{"compound": "Pb3CdSe4", "space_group": "R-3m", "system": "neutral Se vacancy, Se-rich", "method": "r2SCAN+rVV10", "formation energy E_f [eV]": 2.52}
{"compound": "Hf2NbGe2", "space_group": "P4/mbm", "system": "(310) surface", "method": "r2SCAN+rVV10", "electron work function [eV]": 4.23}
{"compound": "Na3InS3", "space_group": "C2/c", "lab value": "volume = 25.03 Å³/atom (diffraction)", "method": "r²SCAN", "V/N [A^3/atom]": 25.1}
{"compound": "Y3AlC3", "space_group": "Pmma", "method": "r2SCAN+rVV10", "bulk modulus B [GPa]": 89}